Mg2Ni6B (P4/mmm) by r²SCAN -> volume per atom 11 Å³ per atom
orthorhombic ZrTiPt2Si2 (Pmn21) by r²SCAN -> volume per atom 16 Å³ per atom
orthorhombic BaMgPt (Pnma) by PBE -> volume per atom 27 Å³ per atom
monoclinic Ca2Ni3Mn2O12 (C2/m) by r2SCAN+U -> volume per atom 11 Å³ per atom
rhombohedral NpRu2Zn (R-3m) by PBE -> volume per atom 17 Å³ per atom
orthorhombic CsAuO (Cmcm) by r2SCAN+rVV10 -> volume per atom 25 Å³ per atom; vs measured: CsAuO (I4/mmm): volume = 26.54 Å³/atom (diffraction)
tetragonal FeCrF6 (P42nm) by r2SCAN+rVV10 -> volume per atom 12 Å³ per atom
Li10Be2O7 (P-1) by PBE -> volume per atom 8 Å³ per atom
orthorhombic TiIrGa (Pnma) by r²SCAN -> volume per atom 15 Å³ per atom
monoclinic KAsSe2 (Cc) by r²SCAN -> volume per atom 32 Å³ per atom; vs measured: KAsSe2 (P1): volume = 30.79 Å³/atom (diffraction)
orthorhombic CsAuO2 (Cmcm) by HSE06+D3 -> volume per atom 23 Å³ per atom
rhombohedral La2TeI2 (R-3m) by r2SCAN+D4 -> volume per atom 39 Å³ per atom
orthorhombic AgCd2GaS4 (Pmn21) by PBE -> volume per atom 24 Å³ per atom; vs measured: volume = 23.30 Å³/atom (293 K, diffraction)
trigonal Rh2PdH5 (P3m1) by r²SCAN -> volume per atom 7 Å³ per atom
monoclinic Ca2VBr2Cl4 (C2/m) by PBE -> volume per atom 32 Å³ per atom
monoclinic K2Be5H12 (C2) by r²SCAN -> volume per atom 11 Å³ per atom
BaAgCuTe2 (P3m1) by r2SCAN+rVV10 -> volume per atom 29 Å³ per atom
monoclinic Eu2ZnH4Cl2 (C2) by r²SCAN -> volume per atom 16 Å³ per atom
FeGaSb2O8 (Pmmm) by r2SCAN+U -> volume per atom 11 Å³ per atom
monoclinic LaScF6 (C2) by r²SCAN -> volume per atom 13 Å³ per atom
CsCuNpS3 (Cmcm) by r²SCAN -> volume per atom 27 Å³ per atom; vs measured: volume = 25.55 Å³/atom (100 K, diffraction)
monoclinic Sc2Te4O11 (C2/c) by r²SCAN -> volume per atom 13 Å³ per atom
triclinic Na3Fe2O5 (P-1) by r2SCAN+U -> volume per atom 11 Å³ per atom
tetragonal Pa2Ru2Sn (I41/amd) by r²SCAN -> volume per atom 22 Å³ per atom